Calculated properties

1. TlAgTe2 [P4/nmm, #129]: r2SCAN+rVV10 volume 29.4 Å³ per atom [lab value: TlAgTe2 (I-4m2): volume 29.23 Å³/atom (diffraction)]
2. AgHgS [C2/m]: r2SCAN+rVV10 density 8.18 g/cm³, energy above competing phases 24 meV/atom, cohesive energy 2.47 eV/atom
3. Sn3S [Pmm2]: r2SCAN+rVV10 energy of formation -0.15 eV per atom
4. ordered Hf0.5Zr0.5 [P4/mmm, #123]: r²SCAN energy of formation 0.08 eV per atom
5. Ba2SrO3 [Immm, #71]: r2SCAN0 net moment 0.00 μB per atom
6. Mg6Al7 [R-3m], (0001) surface: r²SCAN surface energy 0.76 J/m²
7. AgZnGaTe3 [Cm, #8]: r2SCAN+rVV10 density-of-states mass of the electrons 0.11 mₑ, density-of-states mass of the holes 1.91 mₑ, electrons' least distance to the next band, among the states near their edge 1.36 eV, electron mass in the lightest direction 0.09 mₑ, electron mass in the heaviest direction 0.15 mₑ, distance from the electrons' edge to the other spin's 0.00 eV
8. Er5Sc2Pd2Te2 [Imm2, #44], (010) surface: r²SCAN surface energy 0.91 J/m²